LiNbO3-type O₃TiZn (space group R3c, no. 161) was studied in r2SCAN+rVV10, where its volume equals 10 Å³/atom.
O₄SeTe (space group P4₂/m, no. 84) was studied in r2SCAN meta-GGA, where its volume equals 16 Å³/atom. Experimentally, O4SeTe (P1) has a volume of 15.14 Å³/atom (diffraction).
Within HSE06 hybrid DFT, Zn2SeS (space group Cmmm) is found to have a volume of 23 Å³/atom.
Within r2SCAN+rVV10, ClHfInS₃ (space group Pmma, no. 51) is found to have a mh* along the heaviest direction of 8.00 m₀, a splitting between the top two valence bands at the VBM of 0.33 eV, a minimum energy separation to the next conduction band for states near the CBM of 0.00 eV, a closest approach in energy of the top valence band to the next lower band around the VBM of 0.03 eV and a mean in-plane effective mass of holes mh* of 0.36 m₀.
Within r2SCAN+rVV10, Ca (space group P6₃/mmc, no. 194) is found to have a volume of 43 Å³/atom. In experiments on Ca (Fm-3m), the volume is 43.63 Å³/atom (299 K, diffraction).
BaMg2Sb2 (space group P-3m1) was studied in r2SCAN meta-GGA, where its crystallographic density Dx equals 4.38 g/cm^3, its energy above the convex hull of competing phases equals -112 meV atom⁻¹ and its cohesive energy equals 3.08 eV per atom. In experiments on it, the density is 4.47 g/cm³ (Al2CaSi2 type, X-ray density).
double perovskite Ba₂LuNbO₆ was studied in r2SCAN meta-GGA (remark: without LO-TO splitting), where its highest phonon wavenumber at q = 0 (without LO–TO splitting) equals 805 cm-1.
Ca₃O₈V₂ (space group C2/m, no. 12) was studied in r2SCAN, of the electrons alone, at long wavelengths, where its RI equals 1.920 and its birefringence equals 0.062. When Ca3O8V2 (R3c) is measured, the refractive index is 1.89 (single crystal, about 2% Nd).
Within r2SCAN meta-GGA, LiNi₄Sn₅ (space group P6̄m2, no. 187) is found to have a bulk resistivity at room temperature of 11 μΩ-cm.
Within r2SCAN meta-GGA, GeTc₇ (space group P6̄m2, no. 187) is found to have a volume of 14 Å³/atom.
Within r2SCAN+rVV10, F₂Ti (space group P3̄m1, no. 164) (nonmagnetic calculation) is found to have a volume of 11 Å³/atom. Experimentally, F2Ti (Fm-3m) has a volume of 11.42 Å³/atom (diffraction).
Within r2SCAN+rVV10, PbSeSr₃ (space group P4/mmm, no. 123) is found to have a computed energy band gap of 0.0 eV.
Within isotropic Eliashberg theory in PBEsol, ReTi (space group Pm3̄m, no. 221) is found to have an isotropic Eliashberg Tc of 0.0 K.
D019 Al₃La was studied in isotropic Eliashberg theory in PBEsol, where its isotropic Eliashberg Tc equals 0.0 K.
Within r2SCAN meta-GGA, InPbSe₂ (space group R3̄m, no. 166) is found to have a volume of 27 Å³/atom.
Within HSE06 hybrid DFT, Li₃NbO₄ (space group C2, no. 5) is found to have a volume of 9 Å³/atom. Experimentally, Li3NbO4 (C2/m) has a volume of 9.48 Å³/atom (300 K, diffraction).
AlO₈Sn₂Ta (space group P2, no. 3) was studied in r2SCAN meta-GGA, where its formation energy from the elements equals -2.5 eV per atom.
As₃Ge₃Rb (space group Pnma, no. 62) was studied in r2SCAN+rVV10, where its minimum optical phonon frequency at q = 0 equals 22 cm-1 and its maximum phonon frequency ω_max at Γ (with NAC) equals 295 cm-1.
Within r2SCAN meta-GGA, BiRuSeZr₆ (space group P6̄, no. 174) is found to have a volume of 21 Å³/atom.
Cl₃CsEu (space group Pm3̄m, no. 221) was studied in r2SCAN+rVV10, where its crystallographic density Dx equals 3.74 g/cm^3, its energy above the convex hull of competing phases equals 17 meV atom⁻¹ and its cohesive energy equals 4.04 eV per atom.
Ca₃Ga₂N₄ (space group Pnnm, no. 58) was studied in r2SCAN meta-GGA, where its volume equals 14 Å³/atom.
Within r2SCAN meta-GGA, Cu₄KP₂ (space group Cmmm, no. 65) is found to have a net spin moment of 0.0 μ_B/atom.
Within r2SCAN meta-GGA, PbSSeTa (space group P3m1, no. 156) is found to have a net spin moment of 0.0 μ_B/atom.
Within r2SCAN meta-GGA, MoTc₂Zr (space group P4/mmm, no. 123) is found to have a volume of 16 Å³/atom.